Simulation summary

Task: estimate the HSE06 hybrid DFT result for a (001) film of rubidium bromide (RbBr) (approximately 10 Å thick).
Answer: computed E_g 5.42 eV

Q: What does PBE+D3(BJ) give for CdI2-type MgBr2 (P-3m1)?
A: The computed E_g is 4.38 eV.
Measurements on it find a band gap of 8.2 eV.

Task: estimate the r2SCAN meta-GGA result for a sheet of W4Te5Se3.
Answer: computed E_g 0.00 eV

Q: What does vdW-DF-cx give for orthorhombic Si3GeSn2 (Imm2)?
A: The computed E_g is 0.15 eV.

Q: What does PW91 give for tetragonal lead tin selenide (PbSnSe2) (P4/mmm)?
A: The computed E_g is 0.00 eV.

Task: estimate the HSE06 hybrid DFT result for cubic CsKAgSbCl6 (F-43m).
Answer: computed E_g 2.26 eV

Task: estimate the DFT-LDA result for the (11-20) face of rhombohedral strontium nitride (Sr2N) (R-3m) (d_slab = 7.6 Å) (remark: doubtful: the gap is so narrow that the bands may be crossed or inverted).
Answer: computed E_g 0.07 eV

Task: estimate the optB88-vdW result for trigonal titanium vanadium tungsten silicide (Ti6V3WSi6) (P312).
Answer: computed E_g 0.00 eV

Task: estimate the PBE0@PBE result for Sn2NBr (Pmn21).
Answer: computed E_g 1.22 eV

Task: estimate the r2SCAN meta-GGA result for the (100) face of tetragonal yttrium ruthenium silicide (YRu2Si2) (I4/mmm) (d_slab = 8.3 Å).
Answer: computed E_g 0.00 eV

Q: What does HSE06 hybrid DFT give for the (11-20) face of rhombohedral magnesium zinc oxide (MgZnO2) (R-3m) (d_slab = 9.1 Å)?
A: The computed E_g is 2.57 eV.
As measured, Mg0.5Zn0.5O (alloy) has a band gap of 4.5 eV (film, metastable solid solution).

Task: estimate the HSE06@PBE result for Mg2SSe (R3m).
Answer: computed E_g 3.79 eV

Q: What does PBE0@PBE give for orthorhombic magnesium hafnium oxide (MgHf2O5) (Cmcm)?
A: The computed E_g is 7.22 eV.

Task: estimate the r2SCAN meta-GGA result for monoclinic PdPt3GeSi3 (Pm).
Answer: computed E_g 0.00 eV

Q: What does HSE06 hybrid DFT give for a sheet of CdPO3?
A: The computed E_g is 3.25 eV.

Q: What does HSE06@PBE give for the (11-20) face of hexagonal diamond Si (3.8 Å thick hydrogen-passivated film)?
A: The computed E_g is 3.84 eV.
In the lab, bulk Si (4-layer polytype, P63/mmc) shows a band gap of 1.2 eV (optical transmission).

Q: What does GLLB-SC give for rhombohedral PbSnSTe (R3m)?
A: The computed E_g is 0.67 eV.

Q: What does rev-vdW-DF2 give for rhombohedral GeSb2Se2Te2 (R3m)?
A: The computed E_g is 0.25 eV.

Task: estimate the r2SCAN meta-GGA result for tetragonal indium gallium telluride (InGaTe5) (I-4).
Answer: computed E_g 1.37 eV

Q: What does HSE06@PBE give for monoclinic WMoS3Se (Cm)?
A: The computed E_g is 1.42 eV.

Task: estimate the revPBE result for the (110) face of orthorhombic Fe-Pt-Pd compound Fe2PtPd (Pmmm) (d_slab = 8.7 Å).
Answer: computed E_g 0.00 eV

Q: What does DFT (PBE) give for Co3Ru (Pm-3m)?
A: The computed E_g is 0.00 eV.

Task: estimate the DFT (PBEsol) result for the (100) face of monoclinic hafnium niobium titanium carbide (HfNb3Ti2C6) (C2/m) (d_slab = 13.3 Å).
Answer: computed E_g 0.00 eV

Task: estimate the DFT (PBE) result for ellisite (Tl3AsS3) (R3m).
Answer: computed E_g 1.22 eV